Simulation summary

r2SCAN+U+rVV10 run on NbVCl4 (P2/c) finished: magnetization M = 0.00 Bohr magnetons per atom
r2SCAN run on Li7Fe2N3 (P6/mmm) finished: heat of formation = -0.39 eV/atom
r2SCAN+rVV10 run on cobalt oxyhydroxide (CoO(OH)) (Pca21) finished: magnetization M = 0.00 Bohr magnetons per atom
r2SCAN run on KCu3O2 (R-3m) finished: heat of formation = -0.70 eV/atom
DD-r2SCANH with spin-orbit coupling run on potassium tetrabromoplatinate(II) (K2PtBr4) (P4/mmm) finished: calculated electronic band gap = 4.14 eV
r2SCAN+rVV10 run on BaH2BO3(OH) (P21) finished: Young's modulus (Y) = 97 GPa
r2SCAN run on Co2AlGeSi (P3m1) finished: bulk modulus = 180 GPa
G0W0@r2SCAN run on RbLiSiP2 (P4222) finished: minimum direct band gap Eg (G0W0 on r2SCAN) = 2.84 eV, energy of the minimum direct gap above Eg in r²SCAN-based G₀W₀ = 0.34 eV
PBE run on Ag4GeTe3 (P63/mmc) finished: magnetization M = 0.00 Bohr magnetons per atom
PBE run on AuPS4 (P-1) finished: magnetization M = 0.00 Bohr magnetons per atom
r2SCAN run on Mn2FeGe (P4/mmm) finished: heat of formation = -0.11 eV/atom
PBE run on SmPd5Si (P4/mmm) finished: heat of formation = -0.78 eV/atom
r2SCAN+rVV10 run on orthorhombic SrCuO2 finished: heat of formation = -1.99 eV/atom
HSEsol run on TlInCl4 (P2/c) finished: cell volume per atom = 30.6 Å³ per atom
r2SCAN run on Na2MgSi5O12 (C2) finished: cell volume per atom = 10.1 Å³ per atom [expt.: Na2MgSi5O12 (P2/c): volume = 10.20 Å³/atom (diffraction)]
r2SCAN run on sodium orthogermanate (Na4GeO4) (P-421c) finished: calculated density = 3.30 g/cc, formation energy ΔEcp relative to the most competing phases = 42 meV per atom, crystal binding energy relative to isolated atoms = 4.00 eV/atom